DFT results

We ran r²SCAN on O4 Si1 Zr1 (I4$_{1}$/amd) (+3% biaxial strain in the (110) plane) and found that its static dielectric constant κ is 14.0. When unstrained O4 Si1 Zr1 (tetragonal, I41/amd) is measured, the static permittivity is 12. When Co1 Cs2 Rh1 S4 (Imm2) is calculated with optB86b-vdW (remark: doubtful: it includes the strain energy of another functional's geometry), the E$_{f}$ is -0.81 eV per atom. When C1 Mg1 Zr2 (P6$_{3}$/mmc) is calculated with GGA-PBEsol (remark: without LO-TO splitting), the highest Γ-point phonon frequency is 584 cm-1. We ran HSE on HfNi2Cu3 (Cmmm) and found that its density of states N(E) averaged over approximately E$_{F}$ ± 0.4 eV is 0.398 states/eV per atom. We ran HSE on Cs2HgBr3Cl (Cm) and found that its theoretical min. direct gap is 3.572 eV. When InN (F-43m) is calculated with r2SCANh, the theoretical min. direct gap is 0.421 eV. Experimentally, InN (F-43m) has a band gap of 0.61 eV (zincblende, direct). We ran GGA-PBEsol on Ge1 Hf1 Li1 Rh1 (F$\bar{4}$3m) and found that its bulk modulus K is 153 GPa. When Co4 Hf1 Sc1 (F$\bar{4}$3m) is calculated with GGA-PBEsol, the E$_{f}$ is -0.39 eV per atom. When Fe1 Mn1 V2 (Fm$\bar{3}$m) is calculated with r²SCAN (remark: doubtful), the E$_{f}$ is -0.16 eV per atom. When MgSiO$_{3}$ post-perovskite (-1% uniaxial strain along [010]) is calculated with GGA-PBEsol (remark: without LO-TO splitting), the highest Γ-point phonon frequency is 806 cm-1. Experimentally, unstrained MgSiO3 (R-3) has a highest zone-centre phonon of 802 cm⁻¹ (powder, 293 K, Raman spectroscopy). When Mg2 Rh1 Sr1 (R3m) is calculated with SevenNet-l3i5 (machine-learned potential), the elastic stiffness coefficient c$_{44}$ is 12.50 GPa, the ν$_{VRH}$ is 0.292, the longitudinal sound velocity v$_{l}$ (polycrystalline) is 4.030 km/s, the polycrystalline shear wave velocity is 2.183 km/s and the elastic Debye temperature θ$_{D}$ is 242.7 K. We ran LAK on Al1 Mg1 Rh2 (P4/mmm) and found that its density of states N(E) averaged over approximately E$_{F}$ ± 0.2 eV is 0.276 states/eV per atom and its average band velocity magnitude at E$_{F}$ is 7.952 10⁵ m/s.